{"compound": "GeS2 (germanium disulfide)", "space_group": "P42/nmc", "method": "PET-MAD-S 1.6+D3(BJ) (machine-learned potential)", "remark": "without LO-TO splitting", "highest phonon wavenumber at q = 0 (without LO–TO splitting) [1/cm]": 455}
{"compound": "ZnO (zinc oxide)", "space_group": "P6422", "method": "PET-MAD-S 1.6 (machine-learned potential)", "remark": "without LO-TO splitting", "highest phonon wavenumber at q = 0 (without LO–TO splitting) [1/cm]": 572, "measured": "ZnO (P63mc): highest zone-centre phonon 552 cm⁻¹ (the silent B1 mode, at 10 K, by inelastic neutron scattering, on a single crystal)"}
{"compound": "hexagonal lanthanum oxide", "system": "under uniaxial strain of +0.75% in the [1-100] direction", "method": "MACE-MPA-0 (machine-learned potential)", "remark": "without LO-TO splitting", "highest phonon wavenumber at q = 0 (without LO–TO splitting) [1/cm]": 408, "measured": "unstrained La2O3 (P-3m1): highest zone-centre phonon 408 cm⁻¹ (single crystal, Raman spectroscopy)"}
{"compound": "Ga2AlAs2Sb", "space_group": "P3m1", "method": "LDA", "remark": "without LO-TO splitting", "highest phonon wavenumber at q = 0 (without LO–TO splitting) [1/cm]": 338}
{"compound": "Zn2SSe", "space_group": "P3m1", "method": "GGA-PBE", "remark": "without LO-TO splitting", "highest phonon wavenumber at q = 0 (without LO–TO splitting) [1/cm]": 287}
{"compound": "HfPdSi", "space_group": "Pnma", "system": "at 15 GPa", "method": "PET-MAD-S 1.6+D3(BJ) (machine-learned potential)", "remark": "without LO-TO splitting", "highest phonon wavenumber at q = 0 (without LO–TO splitting) [1/cm]": 420}
{"compound": "TaS2 (tantalum disulfide)", "system": "two-dimensional crystal, in-plane strain: +0.75%, biaxial", "method": "PET-OMat-S (machine-learned potential)", "remark": "without LO-TO splitting", "highest phonon wavenumber at q = 0 (without LO–TO splitting) [1/cm]": 356}
{"compound": "In3GaSb4", "space_group": "P-43m", "method": "GGA-PBE", "remark": "without LO-TO splitting", "highest phonon wavenumber at q = 0 (without LO–TO splitting) [1/cm]": 184}
{"compound": "RhCo", "space_group": "P-6m2", "system": "+2.4% biaxial strain in the (10-10) plane", "method": "SevenNet-l3i5 (machine-learned potential)", "remark": "without LO-TO splitting", "highest phonon wavenumber at q = 0 (without LO–TO splitting) [1/cm]": 288}
{"compound": "Mg2CdCo3O6", "space_group": "R3", "method": "MACE-MPA-0 (machine-learned potential)", "remark": "not the ground state; without LO-TO splitting", "highest phonon wavenumber at q = 0 (without LO–TO splitting) [1/cm]": 531}
{"compound": "SbVBr8", "space_group": "P2", "method": "LDA", "remark": "without LO-TO splitting", "highest phonon wavenumber at q = 0 (without LO–TO splitting) [1/cm]": 306}
{"compound": "chalcopyrite copper aluminum disulfide", "space_group": "I-42d", "method": "GGA-PBE", "remark": "without LO-TO splitting", "highest phonon wavenumber at q = 0 (without LO–TO splitting) [1/cm]": 422, "measured": "highest zone-centre phonon 446 cm⁻¹ (single crystal, 300 K, Raman scattering)"}
{"compound": "CsNaSnF6", "space_group": "P3m1", "method": "SevenNet-l3i5 (machine-learned potential)", "remark": "without LO-TO splitting", "highest phonon wavenumber at q = 0 (without LO–TO splitting) [1/cm]": 529}
{"compound": "In2AlP3", "space_group": "I-4m2", "method": "PET-OMat-S (machine-learned potential)", "remark": "without LO-TO splitting", "highest phonon wavenumber at q = 0 (without LO–TO splitting) [1/cm]": 399}
{"compound": "ZrO2", "space_group": "P42/nmc", "system": "-1.5% biaxial strain in the (001) plane", "method": "GGA-PBE", "remark": "without LO-TO splitting", "highest phonon wavenumber at q = 0 (without LO–TO splitting) [1/cm]": 653, "measured": "unstrained ZrO2 (tetragonal, P42/nmc): highest zone-centre phonon 648 cm⁻¹ (powder, Raman spectroscopy)"}
{"compound": "RuRhCo2", "space_group": "P3m1", "method": "LDA", "remark": "without LO-TO splitting", "highest phonon wavenumber at q = 0 (without LO–TO splitting) [1/cm]": 317}
{"compound": "Cu2ScAlO4", "space_group": "P-3m1", "method": "PBE+U", "remark": "without LO-TO splitting", "highest phonon wavenumber at q = 0 (without LO–TO splitting) [1/cm]": 728}
{"compound": "A15 Zr3Sn", "space_group": "Pm-3n", "method": "r²SCAN", "remark": "without LO-TO splitting", "highest phonon wavenumber at q = 0 (without LO–TO splitting) [1/cm]": 237}
{"compound": "ScGa3N4", "space_group": "Pm-3m", "system": "+1.5% biaxial strain in the (110) plane", "method": "SevenNet-l3i5 (machine-learned potential)", "remark": "without LO-TO splitting", "highest phonon wavenumber at q = 0 (without LO–TO splitting) [1/cm]": 539}
{"compound": "Si2N2O", "space_group": "Cmc21", "system": "-3% biaxial strain in the (010) plane", "method": "GGA-PBEsol", "remark": "without LO-TO splitting", "highest phonon wavenumber at q = 0 (without LO–TO splitting) [1/cm]": 1084}
{"compound": "ordered In0.5Ga0.5Se", "space_group": "P4/mmm", "method": "SevenNet-l3i5 (machine-learned potential)", "remark": "without LO-TO splitting", "highest phonon wavenumber at q = 0 (without LO–TO splitting) [1/cm]": 144}
{"compound": "ordered Hf0.5Zr0.5S0.5Se1.5", "space_group": "P3m1", "system": "(0001) plane strained biaxially by +1.5%", "method": "PBE+D3(BJ)", "remark": "without LO-TO splitting", "highest phonon wavenumber at q = 0 (without LO–TO splitting) [1/cm]": 303}
{"compound": "ordered Mg0.5Cd0.25Zn0.25S", "space_group": "C2/m", "method": "GGA-PBEsol", "remark": "without LO-TO splitting", "highest phonon wavenumber at q = 0 (without LO–TO splitting) [1/cm]": 306}
{"compound": "AgBiCl4", "space_group": "C2/m", "method": "optB88-vdW", "remark": "without LO-TO splitting", "highest phonon wavenumber at q = 0 (without LO–TO splitting) [1/cm]": 241}
{"compound": "SiGe2P4", "space_group": "P21/m", "method": "MACE-MPA-0 (machine-learned potential)", "remark": "without LO-TO splitting", "highest phonon wavenumber at q = 0 (without LO–TO splitting) [1/cm]": 452}
{"compound": "LiNbO3 (lithium niobate)", "space_group": "Pm-3m", "method": "LAK", "remark": "without LO-TO splitting", "highest phonon wavenumber at q = 0 (without LO–TO splitting) [1/cm]": 536, "measured": "LiNbO3 (R-3): highest zone-centre phonon 738 cm⁻¹ (powder, Raman scattering)"}
{"compound": "wurtzite aluminum nitride", "system": "at 10 GPa", "method": "GGA-PBEsol", "remark": "without LO-TO splitting", "highest phonon wavenumber at q = 0 (without LO–TO splitting) [1/cm]": 753, "measured": "AlN (F-43m): highest zone-centre phonon 646 cm⁻¹ (film, infrared spectroscopic ellipsometry)"}
{"compound": "Si5C3", "space_group": "P-43m", "system": "(001) plane strained biaxially by -3%", "method": "Tersoff (force field)", "remark": "without LO-TO splitting", "highest phonon wavenumber at q = 0 (without LO–TO splitting) [1/cm]": 1858}
{"compound": "Ti3Mo3Al2C4", "space_group": "P3m1", "method": "SevenNet-l3i5 (machine-learned potential)", "remark": "without LO-TO splitting", "highest phonon wavenumber at q = 0 (without LO–TO splitting) [1/cm]": 653}
{"compound": "Nb2N3", "space_group": "P-3m1", "method": "GGA-PBEsol", "remark": "without LO-TO splitting", "highest phonon wavenumber at q = 0 (without LO–TO splitting) [1/cm]": 1099}
{"compound": "TmCd", "space_group": "Pm-3m", "system": "constrained to the TmZn lattice", "method": "r²SCAN", "remark": "without LO-TO splitting", "highest phonon wavenumber at q = 0 (without LO–TO splitting) [1/cm]": 145}
{"compound": "In2Cd3SnO8", "space_group": "Cm", "method": "SevenNet-0 (machine-learned potential)", "remark": "without LO-TO splitting", "highest phonon wavenumber at q = 0 (without LO–TO splitting) [1/cm]": 626}